GGA-PBEsol gives Na6CdI8 (space group Fm-3m) a mass density of 4.058 g/cm^3, an average nearest-neighbor distance ⟨d_NN⟩ of 3.100 Å, a lattice parameter along the a axis of 12.75 Å and a first-shell ⟨d⟩ at the I site of 3.163 Å.
EAM (force field) gives rhombohedral CoFe (space group #166) an atomic volume of 11 Å^3/atom. Measurements on CoFe (Pm-3m) find a volume of 11.66 Å³/atom (diffraction).
GGA-PBEsol gives a sheet of CdZnF4 (+2.4% uniaxial strain along a shortest lattice vector) (remark: doubtful) a m_h* (harmonic average over directions) of 2.991 m0.
GGA-PBEsol predicts that rhombohedral BiFeO3 (space group #161) (+1.5% biaxial strain in the (0001) plane) has an atomic volume of 12 Å^3/atom. In the lab, unstrained BiFeO3 (R3c) shows a volume of 12.48 Å³/atom (diffraction).
PBE+D3(BJ) gives rhombohedral ScSbSe2Te (space group #160) a C33 of 68.65 GPa, a C44 of 27.17 GPa and a Poisson's ratio (Voigt–Reuss–Hill average) of 0.240.
CHGNet 0.3.0 (machine-learned potential) predicts that monoclinic HfWO5 (space group #6) (+3% biaxial strain in the (100) plane) has an atomic volume of 15 Å^3/atom.
GGA-PBE gives MoVF6Cl2 (space group Fm-3m) (remark: not the ground state) a near-Fermi-level density of states (DOS, window half-width ≈ 0.2 eV) of 1.123 states/eV per atom, an electron spin polarization in an energy window around E_F of 98.85 % and a maximum atom-resolved spin moment of 2.196 μB.
GGA-PBE predicts that rhombohedral Fe3SnSi (space group #160) (+2% biaxial strain in the (0001) plane, other dimensions held) has an average nearest-neighbor distance ⟨d_NN⟩ of 2.495 Å, a shortest Si–X distance (X in the first shell) of 2.464 Å and a longest Si bond length in the first coordination shell of 2.622 Å.
RPBE predicts that orthorhombic HfTaZr2Si4 (space group #47) (on the lattice of HfTaTi2Si4) has a near-Fermi-level density of states (DOS, window half-width ≈ 0.2 eV) of 0.485 states/eV per atom.
MACE-MPA-0 (machine-learned potential) gives ScAlN2 (space group P-6m2) (on the lattice of InAlN2) (remark: without LO-TO splitting) a top zone-centre optical mode of 514 cm-1.
r²SCAN predicts that HCoS2 (space group Cmcm) has a calculated E_g of 0.0 eV.
r²SCAN gives rhombohedral Pb2ZrTiO6 (space group #160) (+1% biaxial strain in the (0001) plane) a m_h* (harmonic average over directions) of 0.680 m0, a strain energy of 2.498 meV/atom and a mean biaxial stress (tension positive) of 2.934 GPa.
MACE-MPA-0 (machine-learned potential) predicts that orthorhombic BaSrBi (space group #44) has an atomic volume of 43 Å^3/atom.
HSE06@PBE predicts that a free-standing 2D crystal of Sn2NBr (+0.8% uniaxial strain in its plane, at right angles to a shortest lattice vector) has an ionisation energy of 5.7 eV.
GW (G₀W₀@PBEsol) predicts that trigonal In3AlGa2N6 (space group #157) has a calculated E_g of 1.0 eV.
SevenNet-0 (machine-learned potential) predicts that tetragonal Cs2AgInCl6 (space group #123) has an atomic volume of 32 Å^3/atom. Experiment gives Cs2AgInCl6 (Fm-3m) a volume of 28.68 Å³/atom (213 K, diffraction).
GGA-PBE predicts that CrTi6C4Al (space group P-6m2) (+0.5% biaxial strain in the (0001) plane) has a near-Fermi-level density of states (DOS, window half-width ≈ 0.4 eV) of 0.442 states/eV per atom, an electron spin polarization in an energy window around E_F of 5.80 %, a maximum atom-resolved spin moment of 2.567 μB, a strain energy of 0.662 meV/atom and a mean biaxial stress (tension positive) of 1.851 GPa.
GGA-PBE gives rhombohedral VMo2Mn6Ni3 (space group #166) an E_f of 0.1 eV atom⁻¹.
GGA-PBEsol gives cubic DyPtBi (space group #216) (+3.6% biaxial strain in the (001) plane, other dimensions held) a near-Fermi-level density of states (DOS, window half-width ≈ 0.2 eV) of 2.915 states/eV per atom, a mean Fermi speed of 0.549 10⁵ m/s, an electron spin polarization in an energy window around E_F of -92.12 %, a maximum atom-resolved spin moment of 4.671 μB, a strain energy of 31.56 meV/atom and a mean biaxial stress (tension positive) of 6.170 GPa.
GGA-PBEsol gives a free-standing 2D crystal of CuSnO2 (+2.25% biaxial strain in its plane) an average nearest-neighbor distance ⟨d_NN⟩ of 2.029 Å, a z_max − z_min of the atomic positions of 1.447 Å, a shortest Cu–X distance (X in the first shell) of 1.956 Å and a longest Cu bond length in the first coordination shell of 1.956 Å.
rSCAN predicts that tetragonal Pb4C3Ge (space group #115) (at 6 GPa) has a calculated E_g of 0.0 eV.
vdW-DF2 gives InB3N4 (space group P-43m) a C44 of 126.5 GPa, a Poisson's ratio (Voigt–Reuss–Hill average) of 0.262, an empirically predicted hardness H_V of 19.46 GPa, a polycrystalline longitudinal sound velocity of 9.078 km/s, a polycrystalline transverse sound velocity of 5.156 km/s and a Debye characteristic temperature from elastic data of 829.7 K.
MS2 gives tetragonal W2TeO9 (space group #123) (remark: doubtful: it includes the strain energy of another functional's geometry) an E_f of -1.7 eV atom⁻¹.
GGA-PBEsol gives orthorhombic TaTiN2 (space group #38) a mass density of 10.53 g/cm^3, an average nearest-neighbor distance ⟨d_NN⟩ of 2.168 Å, a lattice parameter along the a axis of 5.557 Å, a b lattice parameter of 2.898 Å, a c-axis lattice parameter of 15.09 Å and a mean bond length between the Ti site and its 6 nearest neighbours of 2.170 Å.
GGA-PBE gives tetragonal Sr2PbTiO6 (space group #99) (+1% uniaxial strain along [100]) a CBM effective mass of 0.30 m0.
DFT-LDA gives tetragonal In2PAs (space group #115) an atomic volume of 26 Å^3/atom.
PET-MAD-S 1.6 (machine-learned potential) predicts that orthorhombic Si8CGe7 (space group #38) (+2% uniaxial strain along [100], other dimensions held) has a strain energy of 3.782 meV/atom and an axial stress under uniaxial loading (tensile positive) of 3.027 GPa.
GGA-PBEsol gives FePtPd2Ni4 (space group Pmm2) (-0.5% biaxial strain in the (010) plane) a magnetic moment per atom of 0.8 μB per atom.
PBE0@PBE predicts that tetragonal Ga2PAs (space group #115) (+1.5% shear strain between [110] and [001]) has a calculated E_g of 2.2 eV. Measurements on unstrained GaP0.5As0.5 (alloy, F-43m) find a band gap of 2.05 eV.
GGA-PBEsol gives a sheet of NbW3Se6Te2 a near-Fermi-level density of states (DOS, window half-width ≈ 0.2 eV) of 0.517 states/eV per atom.
r²SCAN predicts that tetragonal InAgO (space group #93) has a near-Fermi-level density of states (DOS, window half-width ≈ 0.4 eV) of 0.250 states/eV per atom.
PBE+D3(BJ) gives rhombohedral Sb2Te3 (space group #166) an atomic volume of 31 Å^3/atom. Measurements on it find a volume of 31.97 Å³/atom (302 K, diffraction).